DFT results

[r²SCAN] SrCaPb [P-62m]: density = 5.17 g/cm³, energy above competing phases = 31 meV/atom, cohesive energy = 2.96 eV/atom
[r²SCAN] ReCo [Pmma]: density = 16.43 g/cm³, energy above competing phases = 36 meV/atom, cohesive energy = 6.10 eV/atom, states at Fermi level = 0.61 per eV per atom
[GGA-PBE] rocksalt EuTe: volume = 35.0 Å³/atom [observed: volume 35.68 Å³/atom (diffraction)]
[r2SCAN+U] K4Co3F12 [P4/mmm]: largest atomic moment = 3.09 μB, magnetisation = 0.22 T, lead of parallel spins over the best other order = -67 meV per magnetic atom